Computed values

r²SCAN predicts that gamma′-tetracobalt nitride (+2.25% biaxial strain in the (001) plane) has a volume per atom of 10.5 A^3/atom.
PET-OMat-S+D3(BJ) (machine-learned potential) predicts that Ga2SeS (R3m) (+2% biaxial strain in the (0001) plane) has a volume per atom of 23.7 A^3/atom.
r²SCAN predicts that CuGe$_2$Mg$_4$Pd (P$\bar{6}$m2) has a volume per atom of 17.7 A^3/atom.
rev-vdW-DF2 gives HfW4Se10 (P-3m1) a volume per atom of 21.2 A^3/atom.
PBEsol gives caesium silver indium chloride double perovskite (Fm$\bar{3}$m) a volume per atom of 28.0 A^3/atom. When it is measured, the volume is 28.68 Å³/atom (213 K, diffraction).
PBEsol gives Ta2TiVC3 (Cm) a volume per atom of 11.5 A^3/atom.
LDA gives CsBrF6 (R-3m) a volume per atom of 16.6 A^3/atom. Measurements on CsBrF6 (R-3) find a volume of 17.48 Å³/atom (diffraction).
WC predicts that TiVN2 (C2/m) has a volume per atom of 9.0 A^3/atom.
PET-OMat-S (machine-learned potential) predicts that Cu8Ga (I4/mmm) has a volume per atom of 12.1 A^3/atom.
r²SCAN gives CaPbTe$_2$ (P4/mmm) a volume per atom of 33.9 A^3/atom.
MACE-MPA-0 (machine-learned potential) gives La1 N1 Sc2 Zn1 (P4/mmm) a volume per atom of 20.1 A^3/atom.
vdW-DF-cx gives B2 AlIr (at 16 GPa) a volume per atom of 12.8 A^3/atom.
rMS-RPBEl gives Na$_2$Se$_4$SnSr (I$\bar{4}$2m) a volume per atom of 30.9 A^3/atom.
MACE-MPA-0 (machine-learned potential) gives Fe3Co2 (P-3m1) a volume per atom of 13.1 A^3/atom.
PBEsol gives Br$_3$InK (R3) a volume per atom of 35.2 A^3/atom.
HSE06 gives BiPZn (P3m1) a volume per atom of 21.4 A^3/atom.